DFT results

When CsCl-type MgPd in Pm-3m (+3% uniaxial strain along [001]) is calculated with PET-MAD-S 1.6 (machine-learned potential), the atomic volume is 16 Å³/atom. In the lab, unstrained MgPd (Pm-3m) shows a volume of 15.19 Å³/atom (diffraction). When cubic PtNiAuZn in F-43m, cubic is calculated with GGA-PBEsol, the atomic volume is 14 Å³/atom. We ran DFT-LDA on gamma-TiCu (+0.75% biaxial strain in the (001) plane) and found that its atomic volume is 14 Å³/atom. As measured, unstrained TiCu (P4/nmm) has a volume of 14.22 Å³/atom (diffraction). We ran DFT-LDA on tetragonal Al3As2Sb in I-4m2, tetragonal and found that its atomic volume is 24 Å³/atom. When orthorhombic ordered ZrSi0.5Ge0.5O4 in Pmmm, orthorhombic (-1% biaxial strain in the (010) plane) is calculated with PET-MAD-S 1.6+D3(BJ) (machine-learned potential), the atomic volume is 11 Å³/atom. We ran Tersoff (force field) on SiO2 in P1 (+1% biaxial strain in the (001) plane) and found that its atomic volume is 19 Å³/atom. In experiments on unstrained SiO2 (P1), the volume is 14.74 Å³/atom (diffraction). We ran DFT-LDA on galena (lead(II) sulfide) in Fm-3m, cubic and found that its atomic volume is 24 Å³/atom. Experiment gives it a volume of 25.86 Å³/atom (120 K, diffraction). We ran GGA-PBE on cubic Ba2ZrSnO6 in Fm-3m, cubic (-1% biaxial strain in the (001) plane) and found that its atomic volume is 15 Å³/atom.